Calculated properties

CdSiSe (P3m1, no. 156), at 1 GPa / WC / DOS near EF (about ±0.2 eV) 0.341 states/eV per atom / ⟨vF⟩ 7.973 10⁵ m/s
Sr2HfTiSe6 (P4mm, no. 99) / GGA-PBEsol / ΔEf -1.37 eV/atom
LaNi4Si (Cmmm, no. 65) / r²SCAN / DOS near EF (about ±0.2 eV) 0.582 states/eV per atom
Rb3VTe4 (I-43m, no. 217) / HSE03 / theoretical band-gap energy 1.34 eV
MgK2SiSe4 (I-42m, no. 121) / LDA / theoretical band-gap energy 1.03 eV
Mg2Sn3O8 (C2/m), on the lattice of Mg2Ru3O8 / r²SCAN / mean nearest-neighbour distance 2.004 angstrom / ⟨d⟩ from the Sn site to its 6 NNs 2.021 angstrom
W5Al2C3 (R-3m, no. 166), -4.5% biaxial strain in the (11-20) plane / SG4 / DOS near EF (about ±0.2 eV) 0.601 states/eV per atom
Zr6IrCo (I4/mmm, no. 139) / GGA-PBEsol / V/N 19.3 Å³ per atom
Zr3S4Te2 (P3m1, no. 156), at 3 GPa / r2SCAN+D3(BJ) / DOS near EF (about ±0.2 eV) 0.225 states/eV per atom
ordered Si0.5Ge0.5 (I-4, no. 82) / AM05 (remark: doubtful) / conduction-band effective mass 0.26 mₑ
La8Cu2Ag (C2/m), -2.4% biaxial strain in the (010) plane, other dimensions held / r²SCAN / mean nearest-neighbour distance 2.934 angstrom / min. La–1NN distance 2.808 angstrom / longest center-to-vertex distance in the La coordination polyhedron 3.778 angstrom
stannous telluride (Pm-3m, no. 221) / HSEsol / V/N 27.4 Å³ per atom; vs experiment: SnTe (Fm-3m): volume 31.55 Å³/atom (diffraction)
Sr2CaMgCu4Sb4 (C2/m) / GGA-PBEsol / ΔEf -0.56 eV/atom
In2BAl5N8 (Cm, no. 8) / r2SCAN+D3(BJ)-ATM / theoretical band-gap energy 2.37 eV
C6H4S4 (P-1, no. 2), at 4.5 GPa / r2SCAN+D3(BJ) (remark: doubtful: the cell isn't fully relaxed) / theoretical smallest direct gap 1.446 eV
TaW2ReS8 (Cm, no. 8), -1% uniaxial strain along [001] / r2SCAN+D3(BJ) / DOS near EF (about ±0.4 eV) 0.324 states/eV per atom / strain energy 1.243 meV atom⁻¹ / applied uniaxial stress (σ > 0 for tension) -2.133 GPa
Lu3InC (Pm-3m, no. 221), +1.6% biaxial strain in the (110) plane / r²SCAN / V/N 22.2 Å³ per atom
KUO3 (Pm-3m, no. 221) / SevenNet-l3i5 (machine-learned potential) / lowest zone-center optical phonon frequency (negative if imaginary) 94.40 cm^-1
YFe2Ge2 (I4/mmm, no. 139), +0.75% biaxial strain in the (001) plane / MACE-MPA-0 (machine-learned potential) / V/N 16.0 Å³ per atom
CsOsBr6 (R-3m, no. 166) / rVV10+SOC / largest local spin magnetic moment μ_spin 1.722 Bohr magnetons / largest magnitude of the atomic orbital moment μL 0.011 Bohr magnetons
stannic sulfide, two-dimensional (2D) nanosheet, -2.4% biaxial strain in its plane / HSE06@PBE / electron affinity 4.79 eV
ordered Ta1.5Nb0.5O5 (P1, no. 1), -3% uniaxial strain along [100] / GGA-PBEsol / theoretical band-gap energy 2.83 eV
C13H10N4O5 (C2, no. 5), -3% biaxial strain in the (010) plane / HSE06+D3 / longest center-to-vertex distance in the C coordination polyhedron 1.451 angstrom / strain along the (010) plane normal 2.747 %
M'-type lutetium orthotantalate, +2% biaxial strain in the (100) plane, other dimensions held / mBJ (remark: doubtful) / hole eff. mass (directional harmonic avg.) 2.490 mₑ